Q: What does rVV10 give for MgGeO₂ (P4/nmm) (remark: without LO-TO splitting)?
A: The highest-frequency Γ mode without LO–TO splitting is 649 cm-1.

Q: What does PBEsol give for intermetallic CoPd (Pmmn) (under biaxial strain of +0.75% in the (010) plane)?
A: The calculated E_gap is 0.00 eV.
Experiment gives unstrained Pd0.5Co0.5 (alloy) a band gap of 0 eV (metallic, no gap).

Q: What does LDA give for WS2 (Pa-3) (at 0.5 GPa) (remark: doubtful: it includes the strain energy of another functional's geometry)?
A: The enthalpy relative to the R3m phase is 650.7 meV atom⁻¹.

Q: What does PET-OMat-S (machine-learned potential) give for GaAl2AsSb2 (Imm2) (at 1.5 GPa)?
A: The cell volume per atom is 27.2 A^3/atom.

Q: What does PBEsol give for Ni2In-type dicobalt germanide?
A: The average DOS within approximately ±0.2 eV of the Fermi level is 1.063 states/eV per atom.

Task: estimate the PBEsol result for hcp magnesium (remark: without LO-TO splitting).
Answer: highest-frequency Γ mode without LO–TO splitting 255 cm-1
Experimentally, it has a highest zone-centre phonon of 7.23 THz (hcp, 290 K, Γ3+ mode, from force-constant fit to measured phonon data).

Task: estimate the vdW-DF-cx result for MnNiP2S6 (C2).
Answer: formation energy from the elements -0.43 eV/atom

Task: estimate the PBE result for Pd7Ga3 (C2/m) (-3% biaxial strain in the (001) plane) (remark: doubtful: the average over energy may be far from the value at the Fermi level itself, and can even change the other way).
Answer: average DOS within approximately ±0.2 eV of the Fermi level 0.286 states/eV per atom

Q: What does GLLB-SC give for cubic perovskite RbPbCl3 (Pm-3m)?
A: The electron band mass is 0.31 mₑ.

Task: estimate the LDA result for B₅N₃P₂ (R3m) (remark: doubtful: it includes the strain energy of another functional's geometry).
Answer: formation energy from the elements -0.68 eV/atom

Task: estimate the HSE06@PBE result for ZnIn2O4 (Pnma) (at 4.5 GPa).
Answer: calculated minimum direct band gap 2.224 eV

Task: estimate the optB88-vdW result for the magnesium zinc oxide Mg₂ZnO₃ (P3̄m1) (under biaxial strain of -0.5% in the (112̄0) plane).
Answer: cell volume per atom 9.7 A^3/atom

Task: estimate the PBEsol result for intermetallic MnPtNi₆ (P4/mmm).
Answer: total magnetic moment per atom 0.82 μ_B/atom

Task: estimate the PBE+D3(BJ) result for ZnTe (F-43m).
Answer: cell volume per atom 29.0 A^3/atom
In experiments on it, the volume is 28.08 Å³/atom (diffraction).

Q: What does rev-vdW-DF2 give for ordered GeS₀.₂₅Se₀.₇₅ (Pm) (-0.5% [001] uniaxial strain)?
A: The elastic strain energy is 0.121 meV atom⁻¹ and the σ (uniaxial, tension positive) is -0.260 GPa.

Task: estimate the HSE06@PBE result for monoclinic GaAlO₃.
Answer: calculated minimum direct band gap 5.059 eV
When GaAlO3 (alloy, R-3c) is measured, the band gap is 6.45 eV (film, XPS energy-loss onset).

Q: What does SevenNet-l3i5 (machine-learned potential) give for the titanium tantalum vanadium carbide Ti₂TaVC₄ (C2/m)?
A: The cell volume per atom is 10.2 A^3/atom.

Task: estimate the PBE+D3(BJ) result for ordered GaTe₀.₅Se₀.₅ (R3m).
Answer: unit-cell parameter a 3.938 Å, lattice parameter c 24.27 Å, calculated density 5.287 g/cm^3, mean nearest-neighbor separation 2.513 Å, min. Te–1NN distance 2.637 Å and maximum first-shell bond length around tellurium 2.637 Å

Task: estimate the PBEsol result for platinum(II) sulfide (P4₂/mmc) (+1.5% (100) biaxial strain, out-of-plane dimension fixed).
Answer: elastic strain energy 9.860 meV atom⁻¹ and average of the two in-plane principal stresses (tension taken as positive) 5.634 GPa

Task: estimate the PBE+U result for V₂Co₂O₃F₉ (C2).
Answer: cell volume per atom 13.4 A^3/atom

Q: What does PBEsol give for ordered ZnS₀.₈₇₅Te₀.₁₂₅ (P3m1) (+2.4% [112̄0] uniaxial strain)?
A: The average transverse strain is -0.701 %.

Task: estimate the PBEsol result for the indium gallium aluminum nitride InGaAl₂N₄ (Pm) (under biaxial strain of +1.5% in the (010) plane).
Answer: electron band mass 0.18 mₑ

Task: estimate the PBEsol result for Cu₃TaAs₂I₂ (Cmm2) (under biaxial strain of -1.5% in the (010) plane).
Answer: unit-cell parameter a 7.950 Å, lattice parameter b 8.250 Å, lattice parameter c 5.712 Å, calculated density 6.872 g/cm^3, mean nearest-neighbor separation 2.437 Å and min. Cu–1NN distance 2.364 Å

Task: estimate the PBEsol result for AuCuSn2 (P-3m1) (-1.5% uniaxial strain along [1-100]).
Answer: cell volume per atom 20.2 A^3/atom

Task: estimate the revPBE result for a sheet of BiSbI6.
Answer: electron affinity χ 4.04 eV

Q: What does vdW-DF-C09 give for the scandium indium aluminum oxide ScIn₂AlO₆ (R3)?
A: The cell volume per atom is 11.5 A^3/atom.

Task: estimate the rigid-ion Morse (force field) result for ZrSiO4 (Cmmm) (at 12 GPa).
Answer: cell volume per atom 10.1 A^3/atom
When ZrSiO4 (I41/amd) at ambient pressure is measured, the volume is 10.94 Å³/atom (diffraction).

Q: What does PBEsol give for Cd₃SeTe₂ (I4̄m2) (-3.6% [100] uniaxial strain)?
A: The calculated minimum direct band gap is 0.319 eV.

Task: estimate the r²SCAN result for the strontium titanium ruthenium oxide Sr₂TiRuO₆ (P4/mmm) (under biaxial strain of -2.4% in the (100) plane).
Answer: average DOS within approximately ±0.2 eV of the Fermi level 0.154 states/eV per atom, spin polarization P close to the Fermi level -75.58 %, largest on-site spin moment 1.418 μB, elastic strain energy 20.02 meV atom⁻¹ and average of the two in-plane principal stresses (tension taken as positive) -11.36 GPa

Task: estimate the PBE result for AsNbO₄ (Pna2₁) (+0.8% [001] uniaxial strain).
Answer: electron band mass 2.82 mₑ

Q: What does MACE-MPA-0 (machine-learned potential) give for Li₄H₃O₃Br (P2₁/m)?
A: The formation energy from the elements is -1.70 eV/atom.

Task: estimate the MACE-MPA-0 (machine-learned potential) result for an atomically thin sheet of iron cobalt telluride FeCoTe₂ (strained +0.75% along both in-plane axes).
Answer: elastic strain energy 0.555 meV atom⁻¹ and mean in-plane stress (σ_xx + σ_yy)/2 (negative in compression) 0.339 N/m